First-principles data

[DFT-HSE06] tetragonal CaZnBiSb (I4/mmm), under biaxial strain of +0.5% in the (100) plane: volume per atom = 27.2 A^3/atom
[MACE-MPA-0 (machine-learned potential)] hexagonal Ni3InSn2 (P6/mmm): elastic modulus C44 = 50.75 GPa, polycrystalline Poisson's ratio ν (Hill average) = 0.277, polycrystalline longitudinal elastic wave velocity v_l = 4.559 km/s, transverse elastic wave velocity in the polycrystal = 2.531 km/s, θ_D from the mean sound velocity = 323.6 K
[DFT-r2SCAN] tetragonal Co2TaSi2 (I4/mmm), under biaxial strain of +1.2% in the (100) plane: volume per atom = 12.6 A^3/atom
[DFT-r2SCAN] β-Ge3N4 (P6_3/m), under +2.4% shear between [1-100] and [11-20]: energy difference ΔE with respect to the unstrained lattice = 1.764 meV atom⁻¹, shear component of the stress tensor = 1.813 GPa
[DFT-HSE06] tetragonal ordered Ga0.2Al0.8N (I4/m), ε = -4.5% along [100], all other strain components zero: calculated band-gap energy = 4.99 eV
[DFT-PBEsol] orthorhombic CaZrO3 (Amm2): volume per atom = 13.9 A^3/atom; vs lab value: CaZrO3 (Pm-3m): volume = 12.99 Å³/atom (diffraction)
[r2SCAN+D3(BJ)] VS3 (Cmcm), at 1 GPa: density of electronic states g(E) within roughly 0.2 eV on either side of the Fermi level = 0.313 states/eV per atom
[SevenNet-0 (machine-learned potential)] tetragonal ordered Cd0.2Zn0.8O (I4/mmm): bulk elastic modulus = 167 GPa
[DFT-PBEsol] monoclinic Cd5SnSTeSe4 (Cm): mass density = 6.917 g/cm³, average distance from each atom to its closest neighbor = 2.763 Å, length of lattice vector a = 17.50 Å, b lattice parameter = 4.042 Å, lattice constant c = 8.064 Å, ∠(a, c) of the conventional cell = 103.2 deg
[DFT-r2SCAN] HfZrSnO6 (P3m1): harmonic average of the effective mass of holes over crystal directions = 0.963 m0
[DFT-r2SCAN] pyrochlore In2Ge2O7, under biaxial strain of -1.5% in the (111) plane: harmonic average of the effective mass of holes over crystal directions = 1.882 m0, energy difference ΔE with respect to the unstrained lattice = 5.339 meV atom⁻¹, mean in-plane normal stress in the tension-positive convention = -5.150 GPa
[DFT-r2SCAN] tetragonal RhAu8 (I4/mmm), uniaxial [001] strain of -3%: length of lattice vector a = 8.759 Å, lattice constant c = 4.011 Å, mass density = 18.11 g/cm³, average distance from each atom to its closest neighbor = 2.858 Å, smallest first-neighbour distance of rhodium = 2.852 Å, maximum first-shell bond length around rhodium = 2.895 Å
[DFT-HSE06] monoclinic ordered SrHf0.5Zr0.5Sb2 (P2/m), lattice parameters set to Ca2HfZrSb4 values: density of electronic states g(E) within roughly 0.2 eV on either side of the Fermi level = 0.136 states/eV per atom
[DFT-HSE06] monoclinic ordered In0.4Ga0.6P0.8As0.2 (Cm), uniaxial [100] strain of -2%: calculated band-gap energy = 1.77 eV
[DFT-r2SCAN] monoclinic Lu6O3N2 (C2/m), under biaxial strain of -1.5% in the (100) plane: density of electronic states g(E) within roughly 0.4 eV on either side of the Fermi level = 0.320 states/eV per atom, mean in-plane normal stress in the tension-positive convention = -4.943 GPa
[DFT-PBEsol] Mn2Ga2Si (P-3m1): heat of formation = -0.22 eV/atom
[CAM-B3LYP] monoclinic CaGaF5 (C2/m): calculated band-gap energy = 11.61 eV
[MACE-MPA-0 (machine-learned potential)] tetragonal CsCaP (P4/nmm): volume per atom = 34.0 A^3/atom
[DFT-HSE06] rhombohedral KSmO2 (R-3m) (remark: doubtful: the run may have ended in a false, metastable or unconverged electronic or spin state): highest spin magnetic moment among all atomic sites = 5.004 Bohr magnetons
[rVV10] C6HI2N3O6 (C2), at 1.5 GPa: calculated band-gap energy = 1.49 eV
[DFT-r2SCAN] hexagonal NaTaO2 (P6_3/mmc): volume per atom = 10.8 A^3/atom
[DFT-r2SCAN] mawsonite Cu6Fe2SnS8, biaxially strained by +3% in the (001) plane, cell otherwise fixed (remark: not the ground state): average distance from each atom to its closest neighbor = 2.335 Å, smallest first-neighbour distance of iron = 2.338 Å, maximum first-shell bond length around iron = 2.343 Å
[PET-OMat-S (machine-learned potential)] hexagonal La12PdAuIn4 (P-62m), under biaxial strain of -0.75% in the (0001) plane: volume per atom = 32.3 A^3/atom
[AM05] tetragonal MnCoSi (I4mm), lattice parameters set to MnCoGe values: density of electronic states g(E) within roughly 0.2 eV on either side of the Fermi level = 0.790 states/eV per atom, average Fermi velocity = 2.610 10⁵ m/s, spin polarization around the Fermi energy = 0.97 %, highest spin magnetic moment among all atomic sites = 2.002 Bohr magnetons; vs lab value: unstrained MnCoSi (TiNiSi type, Pnma): ordered moment = 2.6 μB (for Mn)
[rVV10] CSe2 (P42/mnm), +2.25% shear strain between [110] and [001] (remark: doubtful): harmonic average of the effective mass of holes over crystal directions = 0.955 m0
[PET-OMat-S (machine-learned potential)] cubic UPt4Cd (F-43m) (remark: not the ground state): heat of formation = -0.60 eV/atom
[DFT-r2SCAN] orthorhombic Y6Rh2Al5SnGe4 (Amm2): mass density = 5.917 g/cm³, average distance from each atom to its closest neighbor = 2.746 Å, length of lattice vector a = 8.484 Å, b lattice parameter = 12.03 Å, lattice constant c = 7.058 Å, mean distance between the tin site and the 12 closest atoms = 3.057 Å
[DFT-HSE06] orthorhombic La4CoBiSb (Amm2), ε = +3% along [100], all other strain components zero: density of electronic states g(E) within roughly 0.2 eV on either side of the Fermi level = 0.539 states/eV per atom, energy difference ΔE with respect to the unstrained lattice = 8.061 meV atom⁻¹, uniaxial stress σ (positive in tension) = 2.643 GPa
[LAK] Ca3Cu3As2Sb (P-62m) (remark: doubtful: it includes the strain energy of another functional's geometry): heat of formation = -0.73 eV/atom
[DFT-PBEsol] monoclinic Fe3Pt2Ni (C2/m) (remark: without LO-TO splitting): ω_max(Γ) = 284 cm^-1
[DFT-r2SCAN] rhombohedral KYS2 (R-3m): average electron effective mass = 0.57 m0
[DFT-r2SCAN] triclinic Fe4Co6MnPd5 (P-1) (remark: doubtful: it includes the strain energy of another functional's geometry): heat of formation = 0.01 eV/atom